Crystal	Symmetry	Case	Functional	Result	measured
Hf<sub>3</sub>Pd<sub>2</sub>Al<sub>3</sub>	No. 189	[1-100] axis strained uniaxially by -3%	r²SCAN	unit-cell edge length a 6.974 Å; c 3.392 Å; mass density 9.476 g/cm^3; mean nearest-neighbour (NN) spacing 2.726 Å; min. Hf–1NN distance 2.718 Å; longest Hf–X distance (X = first-shell neighbor) 3.392 Å	-
Zr<sub>3</sub>Ga<sub>3</sub>Al<sub>2</sub>	No. 47	+1.5% (100) biaxial strain	r²SCAN	unit-cell edge length a 3.971 Å; lattice parameter b 4.267 Å; c 8.715 Å; mass density 6.035 g/cm^3; mean nearest-neighbour (NN) spacing 2.842 Å; min. Ga–1NN distance 2.779 Å	-
ZrNi<sub>2</sub>Ge	No. 194	+0.8% (0001) biaxial strain	r²SCAN	unit-cell edge length a 4.061 Å; c 8.056 Å; mass density 8.116 g/cm^3; mean nearest-neighbour (NN) spacing 2.506 Å; min. Ni–1NN distance 2.442 Å; longest Ni–X distance (X = first-shell neighbor) 2.713 Å	-
Ba2MnP2O8	C2/m	-1.6% biaxial strain in the (001) plane	HSE06	unit-cell edge length a 12.01 Å; lattice parameter b 5.207 Å; c 6.954 Å; mass density 4.090 g/cm^3; mean nearest-neighbour (NN) spacing 1.741 Å; min. O–1NN distance 1.521 Å	-
SnVF<sub>5</sub>	No. 71	non-spin-polarized	r²SCAN	unit-cell edge length a 3.868 Å; lattice parameter b 6.885 Å; c 8.415 Å; mass density 3.922 g/cm^3; mean nearest-neighbour (NN) spacing 1.976 Å	-
V<sub>2</sub>Pt<sub>3</sub>S<sub>4</sub>Se<sub>6</sub>	No. 156	+0.75% (0001) biaxial strain	r2SCAN+D3(BJ)	unit-cell edge length a 3.610 Å; c 26.63 Å; mass density 7.122 g/cm^3; mean nearest-neighbour (NN) spacing 2.459 Å; min. Pt–1NN distance 2.410 Å; longest Pt–X distance (X = first-shell neighbor) 2.493 Å	-
UMgBa$_{2}$O$_{6}$	#225	+2% biaxial strain in the (111) plane	r²SCAN	unit-cell edge length a 8.469 Å; mass density 6.927 g/cm^3; mean nearest-neighbour (NN) spacing 2.268 Å; min. Ba–1NN distance 2.948 Å; longest Ba–X distance (X = first-shell neighbor) 3.026 Å; out-of-plane strain ε<sub>⊥</sub> for the (111) orientation -1.250 %	unstrained UMgBa2O6 (Fm-3m): a = 8.381 Å (experimental value quoted from Galasso)
Ba<sub>4</sub>PbSeI<sub>2</sub>	No. 10	-	r²SCAN	unit-cell edge length a 8.521 Å; lattice parameter b 5.005 Å; c 8.838 Å; mass density 5.085 g/cm^3; mean nearest-neighbour (NN) spacing 3.449 Å; conventional unit cell angle β 109.3 deg	-
TiCrAs	No. 189	-	r²SCAN	unit-cell edge length a 6.595 Å; c 3.326 Å; mass density 6.950 g/cm^3; mean nearest-neighbour (NN) spacing 2.478 Å	-
MgLa<sub>2</sub>	No. 139	under 4.5 GPa pressure	r²SCAN	unit-cell edge length a 3.878 Å; c 11.65 Å; mass density 5.729 g/cm^3; mean nearest-neighbour (NN) spacing 3.302 Å; min. Mg–1NN distance 3.302 Å; longest Mg–X distance (X = first-shell neighbor) 3.302 Å	-
PbTiO3	R-3c	-	r²SCAN	unit-cell edge length a 5.573 Å; c 13.63 Å; mass density 8.232 g/cm^3; mean nearest-neighbour (NN) spacing 2.115 Å	PbTiO3 (macedonite, tetragonal perovskite, P4mm): density = 7.82 g/cm³
WCr2PtC	P4/mmm	+0.5% biaxial strain in the (001) plane	r²SCAN	unit-cell edge length a 3.963 Å; c 4.071 Å; mass density 12.85 g/cm^3; mean nearest-neighbour (NN) spacing 2.156 Å; min. C–1NN distance 1.982 Å; longest C–X distance (X = first-shell neighbor) 2.036 Å	-
Li4CdN2	C2/m	+2.4% biaxial strain in the (0001) plane	r²SCAN	unit-cell edge length a 6.376 Å; lattice parameter b 3.681 Å; c 7.125 Å; mass density 3.499 g/cm^3; mean nearest-neighbour (NN) spacing 2.053 Å; min. Li–1NN distance 2.008 Å	-
CoNiSi<sub>2</sub>	No. 26	+1% (001) biaxial strain	r²SCAN	unit-cell edge length a 3.149 Å; lattice parameter b 5.832 Å; c 5.139 Å; mass density 6.116 g/cm^3; mean nearest-neighbour (NN) spacing 2.264 Å; min. Si–1NN distance 2.250 Å	-
MoPd<sub>8</sub>	No. 139	-1.5% (001) biaxial strain	r²SCAN	unit-cell edge length a 8.139 Å; c 3.997 Å; mass density 11.88 g/cm^3; mean nearest-neighbour (NN) spacing 2.660 Å; min. Mo–1NN distance 2.666 Å; longest Mo–X distance (X = first-shell neighbor) 2.741 Å	-
AgPt<sub>7</sub>	No. 166	under 7.5 GPa pressure	r²SCAN	unit-cell edge length a 2.754 Å; c 55.11 Å; mass density 20.28 g/cm^3; mean nearest-neighbour (NN) spacing 2.754 Å; min. Pt–1NN distance 2.754 Å; longest Pt–X distance (X = first-shell neighbor) 2.830 Å	-
KOsO3	Pm-3m	-	r²SCAN	unit-cell edge length a 3.882 Å; mass density 7.870 g/cm^3; mean nearest-neighbour (NN) spacing 2.102 Å	a = 3.896 Å (300 K, synchrotron single-crystal X-ray diffraction)
CaAuSb	P63mc	-	r²SCAN	unit-cell edge length a 4.649 Å; c 8.097 Å; mass density 7.862 g/cm^3; mean nearest-neighbour (NN) spacing 2.878 Å; min. Au–1NN distance 2.716 Å; longest Au–X distance (X = first-shell neighbor) 3.535 Å	-
Ti4Si3Ge	P2/m	-	r²SCAN	unit-cell edge length a 4.320 Å; lattice parameter b 3.643 Å; c 7.574 Å; mass density 4.862 g/cm^3; mean nearest-neighbour (NN) spacing 2.614 Å; conventional unit cell angle β 93.43 deg	-
Ba<sub>2</sub>Rh<sub>2</sub>Zn	No. 166	-	PBEsol	unit-cell edge length a 4.427 Å; mass density 5.667 g/cm^3; min. Rh–1NN distance 2.589 Å	-
NbMn<sub>3</sub>Ga<sub>2</sub>C<sub>2</sub>	No. 156	non-spin-polarized	PBEsol	unit-cell edge length a 2.939 Å; c 12.27 Å; mass density 7.619 g/cm^3; mean nearest-neighbour (NN) spacing 2.118 Å	-
Ni2Cu2Sn3	Amm2	-	PBEsol	unit-cell edge length a 3.758 Å; lattice parameter b 3.790 Å; c 16.26 Å; mass density 8.614 g/cm^3; mean nearest-neighbour (NN) spacing 2.618 Å	-
NbVRu<sub>3</sub>Si<sub>2</sub>	No. 160	+2% (0001) biaxial strain	r²SCAN	unit-cell edge length a 4.242 Å; c 20.11 Å; mass density 8.001 g/cm^3; mean nearest-neighbour (NN) spacing 2.518 Å; min. V–1NN distance 2.527 Å; longest V–X distance (X = first-shell neighbor) 3.103 Å	-
Nb<sub>7</sub>Ge	No. 139	[110] axis strained uniaxially by -3%	r²SCAN	unit-cell edge length a 4.614 Å; c 13.22 Å; mass density 8.536 g/cm^3; mean nearest-neighbour (NN) spacing 2.822 Å; min. Ge–1NN distance 2.848 Å; longest Ge–X distance (X = first-shell neighbor) 2.848 Å	-